formula	symmetry	case	theory	result	lab value
orthorhombic NiNb5	Cmmm	+2% (001) biaxial strain	PBEsol	atomic volume 16.7 Å³/atom	unstrained NiNb5 (Fd-3m): volume 16.44 Å³/atom (diffraction)
tetragonal ZnMg2SeTe2	I-4m2	-	LAK	effective mass of electrons 0.19 m₀	-
tetragonal Zn2BeCdO4	I-42m	-	PBEsol	single-crystal elastic constant C13 128.6 GPa; single-crystal elastic constant C33 147.3 GPa; single-crystal elastic constant C44 74.11 GPa; Poisson's ratio (Voigt–Reuss–Hill average) 0.351; speed of sound (longitudinal, polycrystalline) 5.955 km s⁻¹; v_t (polycrystal) 2.855 km s⁻¹	-
orthorhombic VCs3O2S2	Imm2	-	PBEsol+U	atomic volume 31.2 Å³/atom	-
cubic LaBa2SbO6	Fm-3m	-	r2SCAN	ΔH_f -2.85 eV per atom	-
Mg3ZnO4	Pmmm	-3% uniaxial strain along [010]	r2SCAN	atomic volume 9.3 Å³/atom	-
orthorhombic Sn2Pb2HgTe5	Imm2	-	r2SCAN	lowest zone-center optical phonon frequency (negative if imaginary) -27.73 cm⁻¹	-
orthorhombic Ga2ScY	Amm2	-	HSE06	v_t (polycrystal) 3.159 km s⁻¹; Debye temperature from elastic constants 370.6 K	-
Lu2S2Te	Immm	-	PET-OMat-S (machine-learned potential)	compression modulus 49 GPa	-
Ta2NbC3	P4/nmm	-	PBEsol	D(E) averaged from about 0.4 eV below to about 0.4 eV above E_F 0.312 states/eV per atom	-
rhombohedral Zn3CdS2Se2	R3m	-	DD-r2SCANH	calculated E_g 2.27 eV	-
tetragonal Zn4MgTe4S	I-4	-	PET-MAD-S 1.6 (machine-learned potential)	Voigt–Reuss–Hill shear modulus 22.62 GPa; Young's modulus (Voigt–Reuss–Hill average) 58.70 GPa; single-crystal elastic constant C11 72.63 GPa; single-crystal elastic constant C12 33.13 GPa; single-crystal elastic constant C13 38.78 GPa; single-crystal elastic constant C33 68.52 GPa	-
orthorhombic Zn2Ta3Zr	Fmm2	-	r2SCAN	D_calc 12.28 g/cm³; mean nearest-neighbour (NN) spacing 2.658 Å; a 5.053 Å; b-axis lattice constant 9.071 Å; c-axis lattice parameter 9.027 Å; mean bond length between the Zn site and its 10 nearest neighbours 2.693 Å	-
TiNbCN	P4/mmm	-	BEEF-vdW	ΔH_f -1.07 eV per atom	-
orthorhombic germanous oxide (GeO)	Imm2	-	HSE06	calculated minimum vertical band gap 3.328 eV	-
rhombohedral WY6O12	R-3	-	PBEsol	lowest zone-center optical phonon frequency (negative if imaginary) 110.4 cm⁻¹; mean high-frequency relative permittivity 4.615; long-wavelength index of refraction (isotropic average) 2.148; refractive index difference n_e − n_o -0.058	-